C4H10Cl2CuN2O4 (C2/c): calculated and measured properties

Volume: experiment: 10.11 Å³/atom (120 K, diffraction) | calculated: r2SCAN+rVV10 9.76 Å³/atom